We ran PBEsol on nickel monoselenide in Fm-3m and found that its volume is 14.7 Å³/atom. Experiment gives NiSe (P63/mmc) a volume of 15.51 Å³/atom (diffraction).